formula; space group; case; functional; remark; EA [eV]; expt.
InSb; -; (110) film, about 9 Å thick, with As for the outermost Sb; HSE06@PBE; -; 4.05; -
K4ZnPAs (11-20) surface; R3m, no. 160; 14.1 Å film; GGA-PBEsol; -; 2.39; -
quartz-type GeO2 (0001) surface; -; 9.4 Å film; WC; -; 5.45; -
GaAl2As3 (100) surface; Imm2, no. 44; 6.0 Å film; PW91; -; 4.88; -
β-HgS; F-43m; (110) surface, 16.6 Å film; r²SCAN; -; 5.22; -
ZnWO4 (001) surface; P2/c, no. 13; 10.0 Å film; HSE06@PBE; -; 3.95; -
ordered Ga0.5Al0.5P (11-20) surface; R3m, no. 160; 11.7 Å film; GGA-PBE; -; 4.31; -
cotunnite-type CaH2; Pnma; (010) surface, 3.5 Å film; GGA-PBEsol; -; 1.87; -
ScInAl2O6 (10-10) surface; P-3m1, no. 164; 5.6 Å film; GGA-PBEsol; -; 4.04; -
In3NP2 (11-20) surface; P3m1, no. 156; 7.9 Å film; HSE06+D3(BJ); -; 4.26; -
ordered In0.5Ga0.5N (11-20) surface; P3m1, no. 156; 5.0 Å film; revPBE+D3(BJ); -; 4.43; -
CdHgBr4; C2/m; sheet, 1 layer; PBE+D3(BJ); -; 4.80; -
KLuS2 (11-20) surface; R-3m, no. 166; 4.0 Å film; HSE06@PBE; -; 2.08; -
ordered Hf0.5Zr0.5S2; P2/m, no. 10; 2D sheet, 2 layers; HSE06@PBE; -; 4.93; -
TiO2-II (001) surface; Pbcn, no. 60; 9.8 Å film; GGA-PBEsol; -; 4.48; TiO2 (rutile, P42/mnm): electron affinity 3.9 eV (approximate)
GaInAsBi (11-20) surface; R3m, no. 160; 8.9 Å film; GGA-PBE; -; 3.94; -
perovskite BaZrS3 (100) surface; -; 10.6 Å film; HSE06@PBE; -; 4.31; -
BaCaGa4P4 (11-20) surface; P-3m1, no. 164; 3.9 Å film; r²SCAN; -; 2.55; -
ordered Sn0.5Si0.5O2 (010) surface; Cmmm, no. 65; 12.9 Å film; GGA-PBE; -; 5.69; -
BaCa2S3; P-3m1; (11-20) surface, 6.2 Å film; PBE+D4; -; 2.40; -
2H-SiC (11-20) surface; P6_3mc, no. 186; 6.2 Å film, hydrogen-capped; GGA-PBEsol; -; 2.03; -
CdSb; Pbca; (010) surface, 12.2 Å film; LDA; -; 4.23; -
GaP (110) surface; -; 9.6 Å film; LDA; -; 4.59; electron affinity 3.74 eV ((110) face, photoemission ionisation energy less the band gap)
monoclinic Sr2ZnWO6 (010) surface; -; 8.5 Å film; GGA-PBE; -; 3.49; -
ZrO2 (001) surface; Pnma, no. 62; 4.8 Å film; GGA-PBEsol; -; 2.56; ZrO2 (phase not stated): electron affinity 2.5 eV
B1 RbF (001) surface; -; 17.2 Å film; GGA-PBEsol; -; 0.72; -
CsICl2; R-3m; (11-20) surface, 15.0 Å film; HSE06@PBE; -; 3.19; -
BiSbSeTe2; R3m, no. 160; 2D sheet, 1 layer; r²SCAN+D3(BJ); doubtful; 4.02; -
beta-InSe; P63/mmc; sheet, 1 layer; PBE+D3(BJ); -; 4.36; InSe (layered, R3m): electron affinity 4.45 eV (few layers)
Ge4TeS3; -; sheet; GGA-PBE; -; 3.28; -
Hf3S5Se; R3, no. 146; 2D sheet, 3 layers; r²SCAN; -; 5.11; -
rhombohedral Al4C3 (11-20) surface; -; 8.3 Å film; LDA; -; 3.93; -